DFT results

According to HSE06+D3, oxygen (No. 67) has an energy relative to the C2/m structure of 409.6 meV/atom.
At the r²SCAN level, In2AgNi2 (No. 156) shows a density of 8.922 g/cm³, a mean distance to the nearest neighbour of 2.578 Å, a lattice constant a of 4.304 Å, a lattice constant c of 5.278 Å and a mean distance from the Ag site to its 11 nearest neighbours of 2.844 Å.
According to PET-OMat-S (machine-learned potential), Cu3Co3Fe2 (No. 115) has an elastic constant C44 of 109.6 GPa, a Poisson's ratio (Hill average) of 0.312, a longitudinal speed of sound in a polycrystal of 5.391 km/s, a transverse speed of sound in a polycrystal of 2.820 km/s and an elastic Debye temperature of 417.1 K.
At the r2SCAN+rVV10 level, C22H12Se4 (No. 2) (in the unit cell of C22H12S4) shows a hole mass (harmonic mean over directions) of 1.866 m_e.
According to Hartree-Fock, Cd3SnSTe3 (No. 156) ((11-20) biaxial strain, ε = +1.6%) has a theoretical smallest direct gap of 6.454 eV.
At the r²SCAN level, CoAl5 (P-3m1) shows a magnetic moment of 0.13 μB/atom.
At the r²SCAN level, InFe3 (No. 225) shows a formation energy of 0.16 eV/atom.
According to r²SCAN, Al2PtRu2IrMn2 (No. 115) (in the unit cell of Mn2IrCo2PtAl2) has a density of states within about 0.2 eV of the Fermi level of 0.574 states/eV per atom, a spin polarisation near the Fermi level of 90.11 %, a shear modulus (Hill average) of 137.0 GPa, a Young's modulus (Hill average) of 352.4 GPa, an elastic constant C11 of 483.4 GPa and an elastic constant C12 of 130.4 GPa.
At the HSE06 level, AlBi2TiO6 (No. 146) (remark: doubtful: a missing or small moment may come from starting with too little spin, or none) shows a theoretical band gap of 0.00 eV.
According to PET-OMat-S (machine-learned potential), Pd4Co5 (No. 139) has a bulk modulus of 154 GPa.
At the B1WC level, Pt2TiS3Se3 (No. 146) (in the unit cell of TiSn2S3Se3) shows a theoretical smallest direct gap of 1.818 eV.
At the r²SCAN level, Pb4CdS4Se (No. 160) (uniaxial strain ∥ [11-20]: +0.75%) (remark: doubtful) shows an electron effective mass of 0.19 m_e.
According to HSEsol, Hg4CdSe3STe (No. 20) ((010) biaxial strain, ε = -1%) has an energy relative to the unstrained cell of 0.839 meV/atom and a mean in-plane stress, positive in tension of -0.455 GPa.
At the PBEsol level, Ba2Ni2Sn (C2/c) shows a volume of 24.3 Å³/atom.
According to SevenNet-0 (machine-learned potential), Sn3MoS5Se3 (No. 8) (remark: without LO-TO splitting) has a highest zone-center phonon of 275 cm-1.
At the r²SCAN level, HfInAlMgO6 (No. 146) shows a density of 6.671 g/cm³, a mean distance to the nearest neighbour of 1.979 Å, a lattice constant a of 5.193 Å, a lattice constant c of 14.09 Å and a mean distance from the In site to its 6 nearest neighbours of 2.189 Å.
According to r²SCAN, ScB2N3 (No. 38) has a theoretical band gap of 0.30 eV.
At the rVV10 level, C2N2S (No. 61) shows a volume of 16.9 Å³/atom. Experimentally, it has a volume of 18.88 Å³/atom (diffraction).
At the PBEsol level, Na2MgCl2Br2 (Cmmm) shows a density of 2.788 g/cm³, a mean distance to the nearest neighbour of 2.643 Å, a lattice constant a of 7.892 Å, a lattice constant b of 11.73 Å, a lattice constant c of 3.874 Å and a mean distance from the Na site to its 6 nearest neighbours of 2.843 Å.
At the HSE06 level, Sn2SeTe (Cm) shows a theoretical band gap of 0.69 eV.
According to SevenNet-l3i5 (machine-learned potential), Ti4Ru5Al (P4/mmm) has a bulk modulus of 252 GPa.
According to MACE-MPA-0 (machine-learned potential), PtNaO6I (No. 149) has a shear modulus (Hill average) of 27.78 GPa, a Young's modulus (Hill average) of 69.16 GPa, an elastic constant C11 of 162.5 GPa, an elastic constant C12 of 60.57 GPa, an elastic constant C13 of 18.11 GPa and an elastic constant C33 of 30.88 GPa.
At the PET-MAD-S 1.6 (machine-learned potential) level, BiAs3Se6 (No. 11) (+1.5% (001) biaxial strain, out-of-plane dimension fixed) shows an energy relative to the unstrained cell of 2.440 meV/atom and a mean in-plane stress, positive in tension of 0.919 GPa.
At the PBEsol level, Fe2Co3Ga (P-3m1) (+1% biaxial strain in the (0001) plane) shows a volume of 11.3 Å³/atom.
At the WC level, CdAg2SiS3Te (No. 8) shows a hole mass (harmonic mean over directions) of 0.762 m_e.
At the PBEsol0 level, C3H3IO2 (No. 64) (at 1 GPa) shows a theoretical band gap of 4.16 eV.
According to LAK, CaBaPBr (No. 166) (remark: doubtful) has a hole mass (harmonic mean over directions) of 8.658 m_e.
At the CHGNet 0.3.0 (machine-learned potential) level, InAg2Ni3 (No. 5) (at 10 GPa) shows a volume of 13.9 Å³/atom.
At the r2SCAN+D3(BJ) level, TiSn2S4Se2 (No. 156) (remark: doubtful) shows an electron effective mass of 0.52 m_e.
At the MACE-MPA-0 (machine-learned potential) level, In4RhLa2Ge2 (No. 139) shows a bulk modulus of 63 GPa.
According to r2SCAN-L, GaAu4Ca2Ge3 (No. 115) (uniaxial strain ∥ [001]: +1%) has a density of states within about 0.2 eV of the Fermi level of 0.410 states/eV per atom.
At the RS-DDH level, SrCs2F4 (No. 139) shows a theoretical smallest direct gap of 10.12 eV.